[HSE06] Lu₂NiZnO₆ (#12) (remark: doubtful: it includes the strain energy of another functional's geometry): E_form = -2.29 eV/atom
[SevenNet-l3i5 (machine-learned potential)] Mn₅HgSe₃Te₃ (#156): E_form = -0.22 eV/atom
[SevenNet-0 (machine-learned potential)] GaAlO₃ (#63): E_form = -2.18 eV/atom
[TM] Sr2LiAgIn4Si2 (Amm2) (remark: doubtful: it includes the strain energy of another functional's geometry): E_form = -0.33 eV/atom
[MACE-MPA-0 (machine-learned potential)] ordered In₀.₂Al₀.₈P₀.₂Sb₀.₈ (#160): E_form = -0.17 eV/atom
[HSE06+D3(BJ)] W₂VSnS₈ (#44): E_form = -0.76 eV/atom
[PBEsol] FePt (Pm-3m) (remark: not the ground state): E_form = -0.01 eV/atom [experiment: FePt (P4/mmm): formation enthalpy = -45.9 kJ/mol (give or take 0.02)]
[OFR2] Rh6Pt (C2/m) (remark: doubtful: it includes the strain energy of another functional's geometry): E_form = -0.01 eV/atom
[PET-OMat-S (machine-learned potential)] Zr₄Mg (#12): E_form = 0.06 eV/atom
[BEEF-vdW] Mn₄C₂PSe (#187): E_form = -0.11 eV/atom
[PBEsol] LuYIn6 (P4/mmm): E_form = -0.44 eV/atom
[SOGGA] Pb₃SnS₄ (#12), ordered, space group C2/m, 46% unlike pairs: E_form = -0.51 eV/atom
[RPA@PBEsol] Fe₃Zn (#139) (remark: doubtful: it includes the strain energy of another functional's geometry): E_form = 0.02 eV/atom
[MACE-MPA-0+D3(BJ) (machine-learned potential)] Ba6HfZr3O14 (Amm2): E_form = -3.39 eV/atom
[PBEsol] UPt₄B (#191): E_form = -0.45 eV/atom
[HSE06] K₃SeO₄F (#215) (remark: doubtful: two programs disagree under PBEsol): E_form = -1.76 eV/atom
[optB88-vdW] YBi3Mo4N12 (C2) (remark: doubtful: it includes the strain energy of another functional's geometry): E_form = -0.46 eV/atom
[rVV10] C₁₀H₁₂Sb₂O₄ (#2): E_form = -0.23 eV/atom
[MACE-MPA-0 (machine-learned potential)] Ag5Pd5Sn2 (Pmm2), Pmm2 order with 58% unlike pairs: E_form = -0.22 eV/atom
[RPA@PBEsol] CoCuBi (#216) (remark: doubtful: it includes the strain energy of another functional's geometry): E_form = 0.55 eV/atom
[SevenNet-l3i5 (machine-learned potential)] Tl₂MnSiS₄ (#121): E_form = -0.57 eV/atom
[SevenNet-0 (machine-learned potential)] Fe₉Co₂Ni (#123): E_form = -0.10 eV/atom
[RPA@r2SCAN] Ni2CuSb (P4/mmm): E_form = -0.10 eV/atom
[HSE06] InBi (Fm-3m): E_form = 0.06 eV/atom